Computed values

Sn$_{2}$MgI$_{6}$ (space group C2/m)
functional: rev-vdW-DF2
calculated band gap: 2.06 eV

IrNb$_{5}$ (space group Cmmm), at 4 GPa
functional: HSE06 hybrid DFT
calculated band gap: 0.00 eV

ZnTl3AsSe4 (space group P1), +1% biaxial strain in the (001) plane
functional: r2SCAN meta-GGA
calculated band gap: 0.35 eV

Nb$_{15}$Ti (space group Pm$\bar{3}$m)
functional: HSE06 hybrid DFT
calculated band gap: 0.00 eV

Ga$_{2}$SiO$_{5}$ (space group Cmcm)
functional: r2SCAN meta-GGA
calculated band gap: 3.93 eV

Ge$_{4}$SnO$_{5}$ (space group I4)
functional: HSE06 hybrid DFT
calculated band gap: 1.36 eV

In$_{2}$Te$_{3}$ (space group Fdd2)
functional: DFT (PBEsol)
calculated band gap: 0.00 eV
expt.: In2Te3 (α, F-43m): band gap = 1.2 eV (0 K)

Al$_{3}$Ga$_{5}$Te$_{3}$Se$_{5}$ (space group P3m1)
functional: M06-SX
calculated band gap: 1.24 eV

Ti5Pt3Ni2Ge5 (space group C2)
functional: GW (G0W0 from r²SCAN)
calculated band gap: 1.05 eV

Hg$_{2}$Cs$_{2}$Br$_{2}$I$_{3}$Cl (space group Pm), -1.6% uniaxial strain along [001]
functional: GW (G0W0 from HSE06)
calculated band gap: 4.28 eV

InGa3N4 (space group R3m), +3% shear strain between [0001] and [1-100]
functional: MS2
calculated band gap: 0.55 eV
expt.: InGa3N4 (alloy, P63mc): band gap = 2.55 eV (film, 105 nm, 295 K, optical transmission)

C6H6N4O2 (space group P-1), +2% biaxial strain in the (100) plane
functional: HSE06+D3(BJ)
calculated band gap: 3.86 eV

Y3Fe2Au (space group P4/mmm), on the lattice of Y3Ru2Au
functional: HSE06 hybrid DFT
calculated band gap: 0.00 eV

C$_{7}$H$_{7}$IN$_{2}$Te (space group P$\bar{1}$), at 2 GPa
functional: r²SCAN+D3(BJ)
calculated band gap: 2.63 eV

In$_{4}$Mn$_{2}$Sc (space group I4/mmm)
functional: MS-B86bl
calculated band gap: 0.00 eV

Zn$_{3}$HgMg$_{3}$S$_{7}$ (space group R3m)
functional: HSE06 hybrid DFT
calculated band gap: 2.27 eV

BaTeWO$_{6}$ (space group P3)
functional: DD-r²SCANH
calculated band gap: 5.34 eV

Ti3Sn (space group Pm-3m), +1.2% biaxial strain in the (110) plane
functional: DFT (PBEsol)
calculated band gap: 0.00 eV

TaSi2 (space group Cmcm), on the lattice of ZrSi2
functional: HSE06 hybrid DFT
calculated band gap: 0.00 eV
expt.: unstrained TaSi2 (P6422): band gap = 0 eV (a metal, no gap)

CoMg$_{2}$As$_{2}$O$_{8}$ (space group P$\bar{1}$)
functional: AM05
calculated band gap: 0.17 eV

Cu2FeSiS4 (space group Pmn21), spins up-up-down-down
functional: HSE06 hybrid DFT
calculated band gap: 2.28 eV

Pt$_{3}$Co$_{4}$Fe$_{3}$ (space group P3m1)
functional: PBEsol+DMFT
calculated band gap: 0.00 eV

PbV$_{3}$C (space group Cmcm), at 4 GPa
functional: r2SCAN meta-GGA
calculated band gap: 0.00 eV

Bi$_{2}$SnZn (space group Fm$\bar{3}$m)
functional: DFT (PBEsol)
calculated band gap: 0.00 eV

CdCuAgSiTe$_{4}$ (space group I$\bar{4}$), +1.6% biaxial strain in the (001) plane
functional: HSEsol
calculated band gap: 0.98 eV

CdMgSe$_{2}$ (space group P3m1)
functional: DFT-LDA
calculated band gap: 1.25 eV

VSnGe (space group P3112)
functional: DFT (PBEsol)
calculated band gap: 0.00 eV

Cu$_{3}$SbSe$_{4}$ (space group I$\bar{4}$2m), +1% uniaxial strain along [001]
functional: DFT (PBEsol)
calculated band gap: 0.00 eV
expt.: unstrained Cu3SbSe4 (I-42m): band gap = 0.31 eV

SnPt$_{2}$U (space group P6$_{3}$/mmc), +2.4% biaxial strain in the (0001) plane
functional: HSE06 hybrid DFT
calculated band gap: 0.00 eV
expt.: unstrained SnPt2U (ZrPt2Al type, P63/mmc): band gap = 0 eV (a metal, no gap)

TaMo$_{3}$C$_{2}$N$_{2}$ (space group R$\bar{3}$m)
functional: BLYP
calculated band gap: 0.00 eV

Cu4CdSi2S7 (space group C2)
functional: PBE0-1/3
calculated band gap: 3.84 eV

Sc$_{2}$TeS (space group R3m), +2% biaxial strain in the (10-10) plane
functional: r2SCAN meta-GGA
calculated band gap: 0.00 eV